DFT results

With PET-OMAD-S (machine-learned potential), we obtain for MgCdZnTe3 (R3m, rhombohedral) a shear modulus (Hill average) of 14.62 GPa, a Young's modulus (Hill average) of 39.12 GPa, an elastic constant C11 of 59.44 GPa, an elastic constant C12 of 31.16 GPa, an elastic constant C13 of 26.73 GPa and an elastic constant C33 of 73.32 GPa. With DFT-HSE06, we obtain for YAgAs (P63/mmc) an elastic Debye temperature of 251.0 K. Calculations on Mg3Zr2 (R-3m, rhombohedral) with EAM (force field) (remark: without LO-TO splitting) yield a highest zone-center phonon frequency of 272 cm⁻¹. Calculations on ordered AlP0.25As0.5Sb0.25 (I-4, tetragonal) with GFN1-xTB (tight binding) yield a volume of 22.3 Å³ per atom. With DFT (LDA), we obtain for L12 TiPd3 a calculated band gap of 0.00 eV. Calculations on NaIn2I2Cl (C2/c, monoclinic) with DFT-PBEsol yield a transverse speed of sound in a polycrystal of 1.258 km/s and an elastic Debye temperature of 132.2 K. With vdW-DF3-opt2, we obtain for CH4 (I-43m, cubic) (remark: without LO-TO splitting) a highest zone-center phonon frequency of 3077 cm⁻¹. With PET-OMAD-S (machine-learned potential), we obtain for ZrZnAg2 (I-4m2, tetragonal) a formation energy of -0.14 eV per atom. With DFT-HSE06, we obtain for FeCo4Pd (P3m1, trigonal) a calculated band gap of 0.00 eV. With DFT-HSE06, we obtain for MnPd5 (Cmmm) a formation energy of -0.40 eV per atom. With LC-ωPBE, we obtain for GaB3Sb2As2 (Cm) a calculated smallest direct gap of 5.532 eV. With r2SCAN+rVV10, we obtain for FeC2N2S2 (P-1, triclinic) (remark: doubtful) a hole mass (harmonic mean over directions) of 7.254 m_e, a shear modulus (Hill average) of 13.25 GPa, a Young's modulus (Hill average) of 34.06 GPa, a highest zone-centre vibration of the computed cell of 2154 cm⁻¹, a largest spin moment on one atom of 3.351 μB and a Poisson's ratio (Hill average) of 0.285. Experimentally, FeC2N2S2 (C2/m) has an ordered moment of 4.95 μB (for Fe, 10 K, neutron powder diffraction). Calculations on AgInC4N4 (P-43m, cubic) (at a pressure of 1.5 GPa) with MGGAC yield a calculated band gap of 4.45 eV. Calculations on LaOsSi3 (I4mm, tetragonal) (using the LaFeSi3 cell parameters) with DFT-HSE06 yield a calculated band gap of 0.00 eV. Calculations on InZn (Pmmn) with DFT-HSE06 yield a volume of 21.4 Å³ per atom. With DFT-PBEsol, we obtain for ordered ZrSiSe0.25S0.75 (I4mm, tetragonal) a formation energy of -1.28 eV per atom. Calculations on NbVF6 (I4/mmm, tetragonal) (+1.5% (001) biaxial strain) with DFT-HSE06 yield a volume of 17.0 Å³ per atom. Calculations on Ag2Au4In (Cm, monoclinic) with DFT-HSE06 yield a formation energy of -0.12 eV per atom. Calculations on TiPd2Sn (P4/mmm) with r2SCAN+D3(BJ)-ATM yield a volume of 16.8 Å³ per atom. With DFT-PBEsol, we obtain for CuAg2C3N3S3 (Cm, monoclinic) (+3.6% (001) biaxial strain) a lowest optical phonon at the zone centre (negative if imaginary) of 38.40 cm⁻¹, a mean electronic relative permittivity of 4.017 and a long-wavelength refractive index (mean over directions) of 2.004. With DFT-PBEsol, we obtain for CdY3N (Pmmm) a volume of 21.9 Å³ per atom. With DFT-r2SCAN, we obtain for RhAl6Ge2 (P-62m, hexagonal) a resistivity from phonons at 300 K (in the basal plane) of 22.94 μΩ cm, a resistivity from phonons at 300 K (along c) of 9.156 μΩ cm, an electron-phonon coupling constant λ of 0.363 and an electrons' mean free path at 300 K of 13.37 nm. With PET-MAD-S 1.6 (machine-learned potential), we obtain for AgAlTeSe (Pm) a bulk modulus of 45 GPa. With DFT-r2SCAN, we obtain for AlSiO3 (P-31m, trigonal) a hole mass (harmonic mean over directions) of 0.852 m_e.